Experiment gives V5Ge3 (I4/mcm) a band gap of 0 eV (metallic, no gap). We ran DFT-LDA on V5Ge3 (I4/mcm) (compare: elements) and found that its band gap calculated within the local density approximation is 0.00 eV.
When CsCl-type GaIr (compare: structure) is calculated with DFT-LDA, the band gap calculated within the local density approximation is 0.00 eV.
When K5Te3 (I4/m) (compare: mixture) is calculated with DFT-LDA, the band gap calculated within the local density approximation is 0.00 eV.
Experimentally, Al4SiC4 (hexagonal wurtzite-type Al4SiC4, P63mc) has a band gap of 2.5 eV (phase modulated spectroscopic ellipsometry). When Al4SiC4 (Pnma) (compare: mixture) is calculated with DFT-LDA, the band gap calculated within the local density approximation is 1.21 eV.
We ran DFT-LDA on Zr4N3 (C2/m) (compare: mixture) and found that its band gap calculated within the local density approximation is 0.00 eV.
When YNiSi (Pnma) (compare: structure) is calculated with DFT-LDA, the band gap calculated within the local density approximation is 0.00 eV.